HSE06@PBE predicts that ZrO2 (zirconia) (Pca2_1, no. 29) has a theoretical bandgap energy of 5.9 eV. In the lab, ZrO2 (P21/c) shows a band gap of 5.5 eV.
PBEsol predicts that a Li_i^{0} center in K4NaCl5 (C2/m, no. 12) (30-atom simulation cell, with respect to the elemental phases) has a ΔEf of 1.5 eV.
HSE06@PBE gives the beta-GaAlO3 (001) surface (16.7 Å thick film) an ionization energy of 8.0 eV.
SevenNet-l3i5 (machine-learned potential) gives PtCo3Al4 (P4/mmm) an elastic constant C44 of 82.39 GPa and a highest zone-center phonon frequency of the computed cell of 371.5 cm⁻¹.